According to HSE06@PBE, Al2PAs (space group R3m) (-3% uniaxial strain along [0001]) has a calculated smallest direct gap of 2.705 eV.
According to r2SCAN+D3(BJ), spinel CdAl₂O₄ has a calculated smallest direct gap of 3.457 eV.
At the DFT-PBE level, trigonal SnSi₅C₆ (space group P3m1) (-1.5% uniaxial strain along [11-20]) shows a calculated smallest direct gap of 2.304 eV.
At the HSE06@PBE level, orthorhombic Cd₂Zn₂Se₃Te (space group Pmm2) (+2.4% shear strain between [001] and [010]) shows a calculated smallest direct gap of 1.134 eV.
According to TASK, trigonal Mo₂Se₃Te (space group P3m1) has a calculated smallest direct gap of 1.156 eV. Measurements on Mo2Se3Te (alloy, P63/mmc) find an optical gap of 1.42 eV (1 layer, photoluminescence peak).
At the PBE0 level, luzonite-type Ga₃InAs₄ shows a calculated smallest direct gap of 1.605 eV. Experimentally, In0.25Ga0.75As (alloy, F-43m) has a band gap of 1.18 eV (film, strained on GaAs, optical measurement).
According to HSE06@PBE, orthorhombic InGaTe₂ (space group I222) (-1% uniaxial strain along [100]) (remark: doubtful: the step to a band edge, which was taken from another method's bands, may not hold here) has a calculated smallest direct gap of 0.449 eV.
At the HSE06@PBE level, a two-dimensional structure of Mg₃Pb₂SiCl₁₈ shows a calculated smallest direct gap of 2.904 eV.
At the DFT-PBEsol level, trigonal Mo₄SSe₇ (space group P3m1) (+0.8% biaxial strain in the (0001) plane) shows a calculated smallest direct gap of 0.921 eV.
At the GW (G₀W₀@PBE) level, tetragonal Ba₂SnTiO₆ (space group P4/mmm) shows a calculated smallest direct gap of 3.087 eV.
According to TASK, wurtzite GaP (space group P63mc) (-1.5% biaxial strain in the (0001) plane) has a calculated smallest direct gap of 2.513 eV. In experiments on GaP (P63mc), the band gap is 2.19 eV (nanostructure, film, 10 K, photoluminescence excitation).
According to DFT (LDA), cubic Ba₄Se₃S (space group Pm3̄m) has a calculated smallest direct gap of 2.080 eV.
At the WC level, orthorhombic K₄Cl₃Br (space group Pmmm) shows a calculated smallest direct gap of 4.700 eV.
According to PBE0@PBE, rhombohedral InGa₂AlO₆ (space group R3) has a calculated smallest direct gap of 5.236 eV.
At the PBE0+D3(BJ)-ATM level, tetragonal BaSrTi₂O₆ (space group P4mm) (+1.6% biaxial strain in the (001) plane) shows a calculated smallest direct gap of 4.036 eV. Experimentally, BaSrTi2O6 (alloy, Pm-3m) has a smallest direct gap of 3.96 eV (film, optical transmittance).
According to DFT-PBE, cubic RbNbO₃ (space group Pm3̄m) has a calculated smallest direct gap of 1.953 eV.
According to HSEsol, tetragonal Ca₂InTaO₆ (space group P4/mmm) has a calculated smallest direct gap of 4.160 eV.
At the HSE06@PBE level, orthorhombic Hf₃ZrO₈ (space group Cmmm) shows a calculated smallest direct gap of 5.383 eV.
At the hybrid DFT (HSE06) level, cubic CsPbCl₃ shows a calculated smallest direct gap of 2.920 eV.
According to optB88-vdW, orthorhombic W₃MoS₄Se₄ (space group Pmm2) (+2% biaxial strain in the (010) plane, other dimensions held) has a calculated smallest direct gap of 0.770 eV.
According to HSE06@PBE, rhombohedral Li₂TaSbO₆ (space group R3) has a calculated smallest direct gap of 5.509 eV.
According to WC, tetragonal HfGeO₄ (space group P4̄m2) (at 5 GPa) has a calculated smallest direct gap of 1.212 eV.
At the DFT-PBEsol level, phenacite-type Ge₃N₄ (+2.25% uniaxial strain along [1-100]) shows a calculated smallest direct gap of 1.970 eV.
According to GW (G₀W₀@PBE), cubic perovskite BaTiO₃ (-1% uniaxial strain along [001]) has a calculated smallest direct gap of 3.155 eV. Experiment gives unstrained BaTiO3 (Pm-3m) a band gap of 3.41 eV (thermal gap from high-temperature equilibrium conductivity (above 600 C), conductivity minimum vs PO2).